Simulation summary

With r2SCAN meta-GGA, we obtain for Cu₂P₃Rh₄ (space group P3̄m1, no. 164) a volume per atom of 14 Å^3/atom.
With a Pourbaix diagram (r2SCAN, with tabulated energies of ions and oxides), we obtain for MgRu2O6 (space group P42/mnm) (pH: 7) a Pourbaix decomposition energy at pH 7 and 1.23 V of 0.03 eV atom⁻¹, a proportion of atoms other than O and H forming aqueous or gaseous species at 1.23 V and pH 7 of 33 % and a Pilling–Bedworth ratio for the O-containing solids formed at pH 7 and 1.23 V of 0.7.